Simulation summary

Hf$_{6}$GaN (No. 148) by GGA-PBEsol => calculated band-gap energy 0.00 eV
Mg$_{2}$RuH$_{6}$ (No. 225), +1% strain applied along the [111] axis by B1WC => calculated band-gap energy 4.40 eV
CdAl$_{2}$O$_{4}$ (No. 74), ε$_{biax}$ = +1.5% in the (001) plane by DSH => calculated band-gap energy 5.20 eV
RbBiCl6 (R-3m), on the lattice of CsBiCl6 by HSE => calculated band-gap energy 1.88 eV
Ti$_{4}$VGe$_{3}$ (No. 140), under uniaxial strain of +2.4% in the [110] direction, other dimensions fixed by r²SCAN => calculated band-gap energy 0.00 eV
Tl$_{2}$ZnSnSe$_{4}$ (No. 121) by r²SCAN => calculated band-gap energy 0.83 eV
Mg$_{2}$CdZnO$_{4}$ (No. 156) by HSE => calculated band-gap energy 2.24 eV
CoNi8CuSn2 (P3m1) by HISS (remark: doubtful: the cell isn't fully relaxed) => calculated band-gap energy 0.00 eV
teepleite (Na$_{2}$H$_{4}$BO$_{4}$Cl) by GW (G₀W₀@r²SCAN) => calculated band-gap energy 8.01 eV
GaAl$_{3}$P$_{4}$ (No. 25), ε$_{biax}$ = -1.5% in the (100) plane by DD-RSH-CAM => calculated band-gap energy 2.13 eV
RhPdO2 (R-3m), -2.4% uniaxial strain along [0001] by GGA-PBEsol => calculated band-gap energy 0.00 eV; vs measured: unstrained RhPdO2 (R-3m): band gap 0 eV (metallic, no gap)
Pd$_{2}$CuGe (No. 225), constrained to the Pd$_{2}$CuSn lattice by r²SCAN => calculated band-gap energy 0.00 eV
Sn$_{4}$GeTe$_{5}$ (No. 79), ε$_{biax}$ = +3% in the (001) plane by WC => calculated band-gap energy 0.66 eV
Rb$_{2}$Sn$_{2}$PBi (No. 156) by TPSSh => calculated band-gap energy 0.28 eV
C$_{4}$H$_{6}$O$_{2}$ (No. 14), under 1.5 GPa pressure by HSE06+D3 => calculated band-gap energy 6.75 eV
NiZrGeAs (P4/nmm) by r²SCAN-L => calculated band-gap energy 0.00 eV
SrLi2O2 (I41/amd) by HSE => calculated band-gap energy 4.65 eV
MgFe$_{3}$O$_{4}$ (No. 221), ↑↑ spin arrangement by GGA-PBEsol => calculated band-gap energy 0.00 eV
KNaTa2O6 (Amm2) by HSE06@PBE => calculated band-gap energy 3.98 eV
Ge$_{4}$Si$_{7}$C (No. 156), ε$_{biax}$ = +1.5% in the (0001) plane by HSE => calculated band-gap energy 0.00 eV
SrMgSi (No. 62), +1% strain applied along the [100] axis by r²SCAN => calculated band-gap energy 0.27 eV
Hf2WS2Se4 (P3m1) by HSE => calculated band-gap energy 0.00 eV
TaSn$_{3}$SSe$_{7}$ (No. 156), ε$_{biax}$ = +1% in the (0001) plane by LDA => calculated band-gap energy 0.00 eV
Ta$_{2}$VSnSe$_{8}$ (No. 156), under uniaxial strain of -3% in the [11-20] direction, other dimensions fixed by HSE => calculated band-gap energy 0.00 eV